First-principles data

r²SCAN+U run on BaCuLaO₆Ti (P4/mmm) finished: volume = 12.2 A^3/atom
HSE06+D3 run on InNaS₂ (R3̄m) finished: volume = 19.8 A^3/atom; vs experimental value: volume 20.76 Å³/atom (diffraction)
r²SCAN run on GdAl35N36 (P3m1) finished: volume = 10.6 A^3/atom
r²SCAN run on RbS₆Sc₄ (P2₁/m) finished: volume = 24.1 A^3/atom
r²SCAN+rVV10 run on Y3BiS6 (C2/m) finished: volume = 26.0 A^3/atom
r²SCAN+rVV10 run on BeCu₄MgSi₂Te₈ (P4̄) finished: volume = 26.1 A^3/atom
r²SCAN run on KVO3·H2O (Pna21) finished: volume = 12.5 A^3/atom
r²SCAN run on C₄Ti₃W (P6₃mc) finished: volume = 10.1 A^3/atom
r²SCAN run on Cr₂InNa₂S₆ (C2/m) finished: volume = 20.3 A^3/atom
r²SCAN+rVV10 run on As₁₈H₁₆S₂₂ (P1) finished: volume = 20.9 A^3/atom
r²SCAN+rVV10 run on HfSSe₂ (P2₁/m) finished: volume = 22.3 A^3/atom
r²SCAN+rVV10 run on Na₂O₄S (P6₂22) finished: volume = 12.8 A^3/atom; vs experimental value: Na2O4S (Cmcm): volume 12.57 Å³/atom (diffraction)